When Br2 Cu1 F2 Sb1 [P4mm, #99] is calculated with PBE+D3(BJ), the density of electronic states g(E) within roughly 0.2 eV on either side of the Fermi level is 0.116 states/eV per atom.
When SnGeS2 [P4/mmm] is calculated with DFT-LDA, the V/N is 20.9 Å3/atom.
When SnGeSi [Imm2] (+2% uniaxial strain along [100]) is calculated with LAK, the V/N is 27.1 Å3/atom.
We ran GGA-PBEsol on manganese silicide [F-43m, #216] (remark: doubtful: it includes the strain energy of another functional's geometry) and found that its energy per atom referenced to the P213 structure is 1410 meV atom⁻¹.
We ran SevenNet-0 (machine-learned potential) on Al2 O6 Pb1 Sr1 [R32, #155] and found that its formation energy is -2.31 eV per atom.
When MgPt [P213] is calculated with GGA-PBE, the V/N is 16.7 Å3/atom.
When Ge1 Ni4 Si3 [Pm, #6] is calculated with GGA-PBE, the shortest Si–X distance (X in the first shell) is 2.281 Å and the first-shell Si bond distance (max.) is 2.741 Å.
We ran r2SCAN meta-GGA on Ag6 In1 Si1 [P4/mmm, #123] (under biaxial strain of +1% in the (001) plane) and found that its V/N is 17.6 Å3/atom.
When germanium [P43212, #96] is calculated with GFN1-xTB (tight binding), the energy per atom referenced to the P63/mmc structure is 155.2 meV atom⁻¹.
We ran DFT-LDA on Zr2Se3S [Cm] (+1% biaxial strain in the (100) plane, other dimensions held) and found that its energy difference ΔE with respect to the unstrained lattice is 2.239 meV atom⁻¹ and its mean in-plane stress σ∥ (positive = tensile) is 1.522 GPa.
When S2 Se1 Zn3 [I-4m2, #119] is calculated with GGA-PBEsol, the elastic stiffness coefficient c33 is 99.87 GPa, the elastic stiffness coefficient c44 is 44.55 GPa, the νH is 0.313, the longitudinal sound velocity vl (polycrystalline) is 5.051 km s⁻¹, the transverse elastic wave velocity in the polycrystal is 2.637 km s⁻¹ and the Debye temperature derived from elastic moduli is 322.6 K.
When an ultrathin sheet of manganese dichloride (with the lattice vectors of CoCl2) is calculated with HSE06 hybrid DFT, the E_vac − E_CBM is 3.46 eV.
We ran LAK on Nb1 S8 W3 [Cm, #8] (-1% axial strain in the [010] direction) and found that its density of electronic states g(E) within roughly 0.4 eV on either side of the Fermi level is 0.277 states/eV per atom.
When antifluorite lithia (ε_biax = +2% in the (111) plane, all other strains zero) is calculated with r2SCAN meta-GGA, the mean nearest-neighbour (NN) spacing is 1.987 Å, the shortest O–X distance (X in the first shell) is 1.987 Å and the first-shell O bond distance (max.) is 2.008 Å.
When InSe (R3m) is measured, the bulk modulus is 34.6 GPa (the Reuss average, a lower bound, from the elastic constants). When indium(II) selenide [P63/mmc, #194] is calculated with PBE+D3(BJ), the bulk modulus B0 is 54 GPa.
We ran r2SCAN meta-GGA on S8 V1 W3 [Pmm2, #25] and found that its density of electronic states g(E) within roughly 0.4 eV on either side of the Fermi level is 0.221 states/eV per atom.
We ran GGA-PBEsol on In1 Pb1 Pt5 [P4/mmm, #123] and found that its formation energy is -0.19 eV per atom.
We ran r2SCAN meta-GGA on half-Heusler NbCoSb [F-43m, #216] (ε_biax = +2.4% in the (001) plane, all other strains zero) and found that its min. optical phonon freq. at Γ (imag. as negative) is 167.3 cm-1.
When PdNiSi [F-43m] is calculated with PET-OMat-S (machine-learned potential), the formation energy is -0.17 eV per atom.
When an ultrathin sheet of gallium(II) telluride (in-plane uniaxial ε = +4%, ⊥ shortest lattice translation, other dimensions kept constant) is calculated with GGA-PBEsol, the IP is 5.22 eV.
We ran GGA-PBEsol on Ge5 N8 Si1 [Pm, #6] (under biaxial strain of -3.6% in the (001) plane) and found that its calculated Eg (direct) is 2.641 eV.
We ran optB88-vdW on Ba2 O6 Sn1 Ti1 [Pmm2, #25] and found that its calculated Eg (direct) is 2.182 eV.
When Cd2 S1 Te1 [P3m1, #156] is calculated with PET-OMat-S+D3(BJ) (machine-learned potential), the Hill-averaged shear modulus GH is 11.77 GPa, the isotropic Young's modulus in the Voigt–Reuss–Hill (VRH) scheme is 32.60 GPa, the elastic stiffness coefficient c11 is 65.03 GPa, the elastic stiffness coefficient c12 is 40.65 GPa, the elastic stiffness coefficient c13 is 34.61 GPa and the elastic stiffness coefficient c33 is 74.20 GPa.
When unstrained BAs (cubic (zinc blende), F-43m) is measured, the band gap is 1.82 eV (single crystal, 300 K, UV-visible absorption). When zincblende boron monoarsenide (shear strain of +1.12% between the [001] and [110] directions) is calculated with GW (G0W0 from PBE), the calculated Eg is 1.72 eV.